We ran DFT (r2SCAN) on Mg2CeP2 [P-3m1] and found that its volume per atom is 22 A^3/atom. When V4S9Br4 [P4/nmm] is calculated with r²SCAN+rVV10, the volume per atom is 25 A^3/atom. We ran DFT (r2SCAN) on Ag4Al3 [Cm] and found that its volume per atom is 16 A^3/atom. We ran DFT (r2SCAN) on Ir8NiCr2 [C2/m] and found that its volume per atom is 14 A^3/atom. We ran DFT (r2SCAN) on AuPt3Ca4 [P4/mmm] and found that its volume per atom is 22 A^3/atom. When Ga2Zn5Au [Cm] is calculated with DFT (r2SCAN), the volume per atom is 17 A^3/atom. We ran r²SCAN+rVV10 on BiLa3O4Br4 [Pmm2] and found that its volume per atom is 21 A^3/atom. When LaAu2Si2 [I4/mmm] is calculated with DFT (r2SCAN), the volume per atom is 20 A^3/atom. In experiments on it, the volume is 19.15 Å³/atom (diffraction). We ran r²SCAN+rVV10 on In2CuNaTe4 [I-4] and found that its volume per atom is 33 A^3/atom. When PuPa2Cs2Te6 [C2/m] is calculated with r²SCAN+rVV10, the volume per atom is 44 A^3/atom. When Sr2Si2Se5 [P21/c] is calculated with r²SCAN+rVV10, the volume per atom is 26 A^3/atom. When Zr4CeS8 [R-3m] is calculated with DFT (r2SCAN), the volume per atom is 24 A^3/atom. When Ba2Au4ZnGa3 [P-4m2] is calculated with DFT (r2SCAN), the volume per atom is 23 A^3/atom. We ran DFT (r2SCAN) on YLa5 [Cmmm] and found that its volume per atom is 37 A^3/atom. We ran DFT (r2SCAN) on Al4Pt2Hf3 [C2/m] and found that its volume per atom is 17 A^3/atom. When Fe3At8 [C2/m] is calculated with r²SCAN+rVV10, the volume per atom is 39 A^3/atom. We ran r²SCAN+U on MoNpCrO6 [P-31c] and found that its volume per atom is 12 A^3/atom. When Pd4W [R-3m] is calculated with DFT (r2SCAN), the volume per atom is 15 A^3/atom. We ran DFT (r2SCAN) on GaPtRuTi [I-4m2] and found that its volume per atom is 14 A^3/atom. We ran DFT (r2SCAN) on CaHf(PO4)2 [Pnma] and found that its volume per atom is 13 A^3/atom. We ran DFT (r2SCAN) on AgSeS [P2/m] and found that its volume per atom is 22 A^3/atom. When Mg2Ag3In [Cmmm] is calculated with DFT (r2SCAN), the volume per atom is 19 A^3/atom. When AgTlRbF6 [C2] is calculated with DFT (r2SCAN), the volume per atom is 20 A^3/atom. When MoTi4Ba5O15 [Cmmm] is calculated with r²SCAN+U, the volume per atom is 13 A^3/atom.